Computed values

[PBEsol] ZrTi3N4 (P4/mmm): enthalpy of formation = -1.87 eV per atom
[PBE] rock-salt SrS (Fm-3m): V/N = 27.9 Å³ per atom [measured: volume 27.27 Å³/atom (diffraction)]
[PBEsol] O3-NaRhO2 (R-3m, No. 166), (11-20) in-plane biaxial strain of +3%: polycrystalline longitudinal sound velocity = 5.663 km s⁻¹, polycrystalline transverse sound velocity = 3.219 km s⁻¹, Debye temperature (elastic) = 475.8 K
[LDA] Au1 Ta3 (Pm-3n, No. 223), in the Zr3Au lattice: electronic DOS in a window of about ±0.2 eV centered on the Fermi energy = 1.556 states/eV per atom
[r2SCAN] cubic GaAs: V/N = 22.8 Å³ per atom [measured: volume 22.59 Å³/atom (diffraction)]
[PBE] perovskite-type Sc3InB: V/N = 20.6 Å³ per atom [measured: volume 18.96 Å³/atom (diffraction)]
[WC] half-Heusler TiCoSb (F-43m), +2.4% biaxial strain in the (001) plane: ΔE vs. the undeformed cell = 18.64 meV/atom, mean in-plane stress σ∥ (positive = tensile) = 7.125 GPa
[PET-OMAD-S (machine-learned potential)] omeiite (OsAs2) (Pnnm, No. 58): V/N = 16.9 Å³ per atom [measured: volume 16.82 Å³/atom (diffraction)]
[PBE] GaB2P3 (I-4m2): electron band mass = 0.33 m0
[PBEsol] rock salt TiC: V/N = 9.9 Å³ per atom [measured: volume 10.13 Å³/atom (diffraction)]
[PET-OMat-S (machine-learned potential)] rock salt MgS (Fm-3m, No. 225): κl,avg (300 K) = 15.01 W/(m·K), isotopically pure lattice thermal conductivity κ_pure at room temperature, averaged over x, y and z = 15.65 W/(m·K)
[rev-vdW-DF2] 2H graphite (C): bulk modulus = 161 GPa [measured: bulk modulus 33 GPa (graphite, 298 K)]
[PBEsol] diamond cubic Si (Fd-3m, No. 227), under 1.5 GPa: lattice parameter along the a axis = 5.407 Å, crystal density = 2.360 g/cm3, ⟨dNN⟩ = 2.341 Å, shortest Si–neighbor distance in the first coordination shell = 2.341 Å, longest Si bond length in the first coordination shell = 2.341 Å, volume change = -1.533 % [measured: Si (Fd-3m) at ambient pressure: a = 5.42 Å (298 K); Si (diamond type, Fd-3m) at ambient pressure: density 2.33 g/cm³]
[PBEsol] LiIn (Pm-3m): crystal density = 5.407 g/cm3, ⟨dNN⟩ = 2.896 Å, lattice parameter along the a axis = 3.344 Å, avg. NN distance at the In site (8 neighbors) = 2.896 Å [measured: LiIn (Fd-3m): density 5.158 g/cm³ (single crystal, 293 K)]
[PBEsol] rock salt ScAs: V/N = 19.9 Å³ per atom [measured: volume 20.39 Å³/atom (diffraction)]
[LDA] LiCu2Al (Fm-3m): enthalpy of formation = -0.23 eV per atom